Calculated properties

| Compound | Symmetry | Case | observed | Method | Remark | Result |
|---|---|---|---|---|---|---|
| Ti6N | P-31m | - | - | PET-OMAD-S (machine-learned potential) | - | lowest optical phonon at the zone centre (negative if imaginary) 150.9 cm⁻¹ |
| CaIn2PbI5Br | P1, no. 1 | - | - | r2SCAN meta-GGA | doubtful | mean electron effective mass 0.78 m_e |
| AgCuZnGeTe4 | I-4, no. 82 | - | - | HSE06 hybrid DFT | doubtful | calculated band gap 0.34 eV |
| K3O4F | I4/mmm | - | - | GGA-PBEsol | - | calculated band gap 0.00 eV |
| Mg2SeTe | I-42d, no. 122 | +0.75% biaxial strain parallel to (100) | - | GGA-PBEsol | - | energy relative to the unstrained cell 0.358 meV/atom; mean in-plane stress, positive in tension 0.265 GPa |
| NiCu2Al | I4/mmm, no. 139 | - | - | EAM (force field) | doubtful: it relaxed to a cell whose proportions differ from the given one's by over 8% | elastic constant C44 44.72 GPa; Poisson's ratio (Hill average) 0.367 |
| MoW2N6 | C222, no. 21 | P = 1.5 GPa | - | optB88-vdW | - | calculated smallest direct gap 0.966 eV |
| MgPt2In | P4/mmm, no. 123 | - | - | SOGGA | - | lowest optical phonon at the zone centre (negative if imaginary) 94.60 cm⁻¹ |
| Mo8Pd | I4/mmm, no. 139 | - | - | SG4 | - | density of states within about 0.2 eV of the Fermi level 0.960 states/eV per atom |
| NbIr2Cu | P4/mmm | - | - | DFT-LDA | - | formation energy -0.36 eV/atom |
| Ba3In2As3P | C2, no. 5 | P = 4 GPa | - | HSE06 hybrid DFT | - | lattice constant a 14.01 Å; lattice constant b 10.85 Å; lattice constant c 6.946 Å; density 5.644 g/cm³; mean distance to the nearest neighbour 2.765 Å; shortest distance from In to its first shell of neighbours 2.539 Å |
| Mg3ZnSi2O8 | R-3m, no. 166 | - | - | SevenNet-l3i5 (machine-learned potential) | - | lowest optical phonon at the zone centre (negative if imaginary) 126.8 cm⁻¹ |
| Cu2InO4 | I41/a, no. 88 | - | - | HSE06 hybrid DFT | - | net magnetic moment 0.14 μB/atom |
| Ni2In-type MnPtGa | - | - | volume 15.08 Å³/atom (diffraction) | r2SCAN+rVV10 | - | volume 14.9 Å³/atom |
| RbK2TeH | P4/mmm, no. 123 | - | - | HSE06 hybrid DFT | - | calculated band gap 3.52 eV |
| CsRb3Tl2In2Te4 | Pm | - | - | HSE06 hybrid DFT | - | volume 44.0 Å³/atom |
| Al4N3P | Pm, no. 6 | -1.5% biaxial strain parallel to (001) | - | TPSS | - | energy relative to the unstrained cell 5.326 meV/atom; mean in-plane stress, positive in tension -4.472 GPa |
| LiAgCu | Imm2, no. 44 | - | - | r2SCAN meta-GGA | - | calculated band gap 0.00 eV |
| Ba3Y | P-6m2, no. 187 | - | - | HSE06 hybrid DFT | doubtful | mean Fermi velocity 1.648 10⁵ m/s |
| Sc2P | P4/nmm | - | - | r2SCAN meta-GGA | - | phonon-limited resistivity at 300 K 42.0 μΩ cm |
| NiCu2Ag | P2/m, no. 10 | - | - | EAM (force field) | - | transverse speed of sound in a polycrystal 1.516 km/s; elastic Debye temperature 215.8 K |
| silver nickelate (AgNiO2) | C2/m, no. 12 | - | AgNiO2 (R-3m): volume 11.45 Å³/atom (diffraction) | HSE06 hybrid DFT | - | volume 10.6 Å³/atom |
| CdHg5S4Te2 | P3m1 | +3% uniaxial strain along [11-20], other dimensions held | - | HSE06 hybrid DFT | - | calculated band gap 0.00 eV |
| CaAlLaGa | F-43m, no. 216 | using the CaMgLaGa cell parameters | - | HSE06 hybrid DFT | - | density of states within about 0.2 eV of the Fermi level 0.644 states/eV per atom; mean Fermi velocity 5.746 10⁵ m/s |
| Ge8Si7C | R3m, no. 160 | - | - | PET-OMAD-S (machine-learned potential) | - | bulk modulus 81 GPa |
| TiMoAu | P4/nmm, no. 129 | - | - | HSE06 hybrid DFT | - | density of states within about 0.2 eV of the Fermi level 0.369 states/eV per atom |
| NbRh | P4/mmm, no. 123 | +0.8% biaxial strain parallel to (100) | unstrained NbRh (P4/mmm): volume 15.38 Å³/atom (diffraction) | HSE06 hybrid DFT | - | volume 15.6 Å³/atom |
| Zr2NbIn | P4/mmm, no. 123 | - | - | GGA-PBEsol | doubtful | Drude plasma energy (along c) 3.072 eV; resistivity times mean free path, ρλ (along c) 20.10 10⁻¹⁶ Ω m² |
| B3GaAlSb5 | R3m, no. 160 | - | - | PET-OMAD-S (machine-learned potential) | - | elastic constant C44 32.17 GPa; Poisson's ratio (Hill average) 0.277; Vickers hardness (empirical estimate) 5.684 GPa; longitudinal speed of sound in a polycrystal 4.656 km/s; transverse speed of sound in a polycrystal 2.587 km/s; elastic Debye temperature 307.1 K |
| MgZn4Se3Te2 | R3m, no. 160 | +2% biaxial strain parallel to (0001) | - | r2SCAN+rVV10 | - | energy relative to the unstrained cell 6.677 meV/atom; mean in-plane stress, positive in tension 2.031 GPa |
| Ag2B | Immm | - | - | PET-MAD-S 1.6 (machine-learned potential) | - | bulk modulus 101 GPa |
| Y2NiMg | P4/mmm | on the lattice of Y2NiZn | - | r2SCAN meta-GGA | doubtful | mean Fermi velocity 4.149 10⁵ m/s |